Simulation summary

[GGA-PBE] AgCo2Ni (#139): cell volume per atom = 12.6 Å^3/atom
[SevenNet-0 (machine-learned potential)] Pb2SbNbO6 (#38), +1.6% (001) biaxial strain: cell volume per atom = 17.2 Å^3/atom
[GGA-PBEsol] GeHf2O6 (#21): cell volume per atom = 21.7 Å^3/atom
[BLYP] α-Ga4GeO8 (C2/m), at 12 GPa: cell volume per atom = 10.8 Å^3/atom [measured: Ga4GeO8 (C2/m) at ambient pressure: volume 10.84 Å³/atom (diffraction)]
[LDA] wurtzite zinc telluride: cell volume per atom = 26.7 Å^3/atom [measured: volume 27.59 Å³/atom (diffraction)]
[r2SCAN+rVV10] TaNbP2 (#187), under an applied pressure of 3 GPa: cell volume per atom = 15.9 Å^3/atom
[PET-OMAD-S (machine-learned potential)] ScNbVMo (Pm), +0.75% uniaxial strain along [100]: cell volume per atom = 16.4 Å^3/atom
[PET-OMat-S (machine-learned potential)] Y4Sc3AlN8 (P2/m): cell volume per atom = 12.8 Å^3/atom
[r2SCAN+rVV10] BN (P-6m2), -1% biaxial strain in the (0001) plane: cell volume per atom = 8.6 Å^3/atom [measured: unstrained BN (F-43m): volume 5.91 Å³/atom (diffraction)]
[SevenNet-0 (machine-learned potential)] Ge3HfTi2O9 (#99): cell volume per atom = 13.0 Å^3/atom
[SevenNet-0 (machine-learned potential)] GdLaO3 (#156): cell volume per atom = 15.6 Å^3/atom
[RPBE] perovskite potassium zinc trifluoride (#221): cell volume per atom = 14.7 Å^3/atom [measured: volume 13.29 Å³/atom (diffraction)]
[SevenNet-l3i5+D3(BJ) (machine-learned potential)] GaAlN2 (P3m1): cell volume per atom = 10.9 Å^3/atom
[GGA-PBEsol] elemental gallium (Ga) (#64) (remark: doubtful: the k-mesh, or the interpolation on it, may be too coarse): cell volume per atom = 19.4 Å^3/atom [measured: volume 19.47 Å³/atom (diffraction)]
[GGA-PBEsol] Pt2Mo-type VNi2, uniaxial strain ε = -3% along [010]: cell volume per atom = 10.9 Å^3/atom [measured: unstrained VNi2 (Immm): volume 11.57 Å³/atom (diffraction)]
[GGA-PBEsol] Hf2ZrTaO8 (#38), uniaxial strain ε = -1.5% along [010]: cell volume per atom = 10.8 Å^3/atom
[GGA-PBE] rock salt sodium bromide: cell volume per atom = 27.5 Å^3/atom [measured: volume 26.65 Å³/atom (305 K, diffraction)]
[GGA-PBEsol] niobium monophosphide (NbP) (#109), uniaxial strain ε = +0.8% along [110]: cell volume per atom = 15.6 Å^3/atom
[PBE+U] Sr2InMnO5 (#46): cell volume per atom = 14.4 Å^3/atom
[GGA-PBEsol] CaGaScN2 (#160): cell volume per atom = 13.9 Å^3/atom
[MACE-MPA-0+D3(BJ) (machine-learned potential)] YSc6N7 (C2/m): cell volume per atom = 11.7 Å^3/atom
[GGA-PBEsol] Co2PdPtNi2 (#156), uniaxial strain ε = -0.8% along [0001]: cell volume per atom = 12.1 Å^3/atom
[PET-MAD-S 1.6 (machine-learned potential)] In2Pb (Fm-3m): cell volume per atom = 33.0 Å^3/atom
[GGA-PBE] InAu2Sb3 (#44): cell volume per atom = 29.0 Å^3/atom
[WC] beta-NiZn (#221): cell volume per atom = 11.5 Å^3/atom [measured: volume 12.30 Å³/atom (diffraction)]
[SevenNet-l3i5 (machine-learned potential)] Sc5AlN6 (#157): cell volume per atom = 13.0 Å^3/atom
[PET-OMat-S (machine-learned potential)] PtBi4 (#125): cell volume per atom = 28.6 Å^3/atom
[PET-OMat-S (machine-learned potential)] Zn2GaIn3O8 (#166), -1.2% (0001) biaxial strain: cell volume per atom = 12.5 Å^3/atom
[LDA] Mo2Se3Te (#164): cell volume per atom = 20.9 Å^3/atom
[r²SCAN] LaHfNO2 (#51): cell volume per atom = 14.0 Å^3/atom
[PET-OMAD-S (machine-learned potential)] ScPb2BiS6 (#225): cell volume per atom = 24.9 Å^3/atom
[PET-OMAD-S (machine-learned potential)] rutile hafnium(IV) oxide, initial structure: Imma: cell volume per atom = 12.4 Å^3/atom [measured: HfO2 (P21/c): volume 11.53 Å³/atom (diffraction)]